Rb₃InH₆ (space group Fm3̄m), using the Rb₃RhH₆ cell parameters | PBEsol (remark: without LO-TO splitting) | maximum zone-center phonon frequency (no LO-TO splitting) 1653 cm⁻¹
ScCuPtSn (space group F4̄3m) | PET-MAD-S 1.6 (machine-learned potential) (remark: without LO-TO splitting) | maximum zone-center phonon frequency (no LO-TO splitting) 212 cm⁻¹
BaPtInSn₂ (space group Imm2) | rev-vdW-DF2 (remark: without LO-TO splitting) | maximum zone-center phonon frequency (no LO-TO splitting) 166 cm⁻¹
YRu₂GeSi (space group I4mm) | PBEsol (remark: without LO-TO splitting) | maximum zone-center phonon frequency (no LO-TO splitting) 402 cm⁻¹
CsInH4 (space group F-43m) | HSE06 (remark: without LO-TO splitting) | maximum zone-center phonon frequency (no LO-TO splitting) 1689 cm⁻¹
Fr₂NaTlF₆ (space group Fm3̄m) | LDA+SOC (remark: without LO-TO splitting) | maximum zone-center phonon frequency (no LO-TO splitting) 458 cm⁻¹
Nb2W3Cr4 (space group P-3m1) | PBEsol (remark: without LO-TO splitting) | maximum zone-center phonon frequency (no LO-TO splitting) 293 cm⁻¹
CsK₂BiO₄ (space group I4̄2m), at a pressure of 5 GPa | PBEsol (remark: without LO-TO splitting) | maximum zone-center phonon frequency (no LO-TO splitting) 641 cm⁻¹
magnesium orthosilicate (Mg₂SiO₄) (space group P3̄m1), +2% isotropic strain within the (0001) plane | r²SCAN (remark: without LO-TO splitting) | maximum zone-center phonon frequency (no LO-TO splitting) 977 cm⁻¹ [experiment: unstrained Mg2SiO4 (spinel, Fd-3m): highest zone-centre phonon = 837 cm⁻¹ (powder, micro-Raman)]
In₂BNP₂ (space group Cm), uniaxial strain ∥ [001]: -2.25% | PBEsol (remark: without LO-TO splitting) | maximum zone-center phonon frequency (no LO-TO splitting) 943 cm⁻¹
CdO (space group Fm-3m) | BLYP (remark: without LO-TO splitting) | maximum zone-center phonon frequency (no LO-TO splitting) 216 cm⁻¹ [experiment: highest zone-centre phonon = 262 cm⁻¹ (rocksalt, infrared measurements)]
Ca₄GeTe₅ (space group I4/mmm) | r²SCAN (remark: without LO-TO splitting) | maximum zone-center phonon frequency (no LO-TO splitting) 191 cm⁻¹
Ta₂NbWRu₂ (space group Cmmm) | PET-OMAD-S (machine-learned potential) (remark: without LO-TO splitting) | maximum zone-center phonon frequency (no LO-TO splitting) 229 cm⁻¹
Zr2MoSi6 (space group C222) | PET-OMat-S (machine-learned potential) (remark: without LO-TO splitting) | maximum zone-center phonon frequency (no LO-TO splitting) 383 cm⁻¹
NaNbN2 (space group R-3m) | PBEsol (remark: without LO-TO splitting) | maximum zone-center phonon frequency (no LO-TO splitting) 648 cm⁻¹
Mo₂RuNi (space group Pmm2) | MACE-MPA-0 (machine-learned potential) (remark: without LO-TO splitting) | maximum zone-center phonon frequency (no LO-TO splitting) 173 cm⁻¹